Computed values

Ca3Sn2As2Se2 [P-3m1] / HSE06 / theoretical least direct gap 0.59 eV / theoretical band gap with spin-orbit coupling 0.46 eV
actinium sulfide [Pnma] / r2SCAN / bulk modulus 68 GPa
boron phosphide [R3m] / HSE06+D3 / volume 11 Å³/atom; vs expt.: BP (F-43m): volume 11.68 Å³/atom (diffraction)
Pt$_3$In$_5$ [I4/mmm] / r2SCAN / bulk modulus 116 GPa